TlI (Fm-3m), (110) surface, 10.1 Å film
functional: PBE0@PBE
IP: 6.34 eV
observed: TlI (Cmcm): ionisation energy 5.6 eV (photoelectric emission)

InGa3As2Sb2 (Cm)
functional: SevenNet-0 (machine-learned potential)
elastic-constant Debye temperature T_D: 198.9 K

Sn4S6TeSe (Pm)
functional: PBE+D3(BJ)
volume per atom: 24.3 Å³ per atom

Ti2N2ClBr (Pmm2, #25)
functional: RPBE
remark: doubtful: it includes the strain energy of another functional's geometry
formation enthalpy: -1.34 eV/atom

β-Si3N4, V_N^{×} defect (site 1 of 2), Si-rich limit, 28-atom supercell
functional: PBE+D3(BJ)
remark: doubtful: it includes the strain energy of another functional's geometry
E_f: 3.42 eV

V2RuIrO8 (P2/m)
functional: DFT-LDA
avg. distance from Ru to its 6 NNs: 1.964 Å
avg. distance from V to its 6 NNs: 1.889 Å

MgO (Fm-3m)
functional: HSE06 hybrid DFT
theoretical band gap: 6.48 eV
observed: band gap 8.0 eV (probably optical gap)

perovskite BaSnO3, In_Sn defect, 1/8 substitution
functional: DFT (PBE)
lattice parameter a: 4.196 Å
average distance from the dopant site to its 6 nearest neighbors: 2.161 Å
volume change per atom: 1.259 %

Cd2FeCoBr8, sheet
functional: HSE06 hybrid DFT
net magnetic moment μ: 0.58 μB/atom

SnHfO3 (R-3, #148), two-dimensional (2D) nanosheet, 1 layer thick
functional: LAK
electron affinity χ: 1.81 eV

zinc-blende GaSb(110) slab (F-43m, #216), 12.8 Å slab
functional: PET-OMat-S (machine-learned potential)
γ_surf: 0.44 J/m2

InAlBAs3 (P3m1, #156)
functional: MACE-MPA-0 (machine-learned potential)
volume per atom: 22.3 Å³ per atom

SrAl4 (I4/mmm, #139)
functional: optB88-vdW
D(E) averaged from about 0.4 eV below to about 0.4 eV above E_F: 0.279 states/eV per atom

rock-salt TaC(001) slab (Fm-3m, #225), 11.1 Å slab
functional: DFT (PBE)
work function Φ: 3.59 eV
observed: work function 4.3 eV ((001) face, experiment quoted from Aizawa)

LaBeSbO (P4/nmm, #129), Be_i^{×} defect, 32-site supercell, all Δμ = 0 relative to the elemental phases
functional: r2SCAN+D4
remark: doubtful: it includes the strain energy of another functional's geometry
E_f: 2.11 eV

HgTe, slab cut parallel to the (110) plane, ~12 Å thick, outermost Te replaced by Se
functional: revTPSS
theoretical lowest direct bandgap: 0.327 eV